(110)-oriented germanium surface [I4/mmm, No. 139], H-terminated 12.2 Å slab; PBE; ionisation energy: 4.38 eV
In7PAs6 [R3, No. 146], Zn incorporated on the In sublattice (site 1 of 3), substitution level 1/14; SevenNet-0 (machine-learned potential); substitution energy E_sub: -0.15 eV
InGaScAlO6 [R3, No. 146]; SevenNet-l3i5 (machine-learned potential); elastic Debye temperature θD: 587.5 K
(110)-oriented sodium thallide surface [Pm-3m, No. 221], film thickness 16.3 Å; PBE+D3(BJ); DOS within ~0.2 eV of EF: 0.537 states/eV per atom
Bi2SbAs3Se2Te7, sheet; PET-OMat-S (machine-learned potential); mixing enthalpy ΔH_mix with respect to Bi2Sb4Se2Te7 and Bi2As4Se2Te7 in the same 2D structure: -4.237 meV atom⁻¹
PbMgO2 [P4/nmm, No. 129]; HSE06; calculated band gap: 2.84 eV
W2MoGeSi5 [Fmm2], (010) surface, 6.8 Å film; LDA; DOS within ~0.2 eV of EF: 0.723 states/eV per atom
IrCoNiSi6 [P3m1], (11-20) surface, 5.8 Å film; PBEsol; surface formation energy: 1.68 J/m²
silica [Pna21, No. 33]; non-SCC DFTB (tight binding); volume per atom: 13.9 Å³ per atom; vs lab value: SiO2 (P3221): volume = 12.56 Å³/atom (diffraction)
CsGaS2-mC16; PET-OMat-S (machine-learned potential); formation energy: -1.07 eV atom⁻¹
(11-20)-oriented sodium bismuth fluoride surface [R-3m, No. 166], film thickness 4.0 Å; r2SCAN; calculated direct gap Eg,dir: 5.075 eV
Au4Ag [C2/m, No. 12]; PBEsol; DOS within ~0.2 eV of EF: 0.276 states/eV per atom